First-principles data

formula  symmetry  case  theory  remark  result  measured
Sb2STe2  R3m  -  PBE+D3(BJ)  without LO-TO splitting  highest-frequency Γ mode without LO–TO splitting 210 1/cm  -
monoclinic Ga2S3  Cc  (010) surface, 6.6 Å film  HSE06@PBE  -  calculated Eg (direct) 3.058 eV  bulk Ga2S3 (monoclinic, Cc): band gap = 3.05 eV (single crystal, 300 K, thermoreflectance)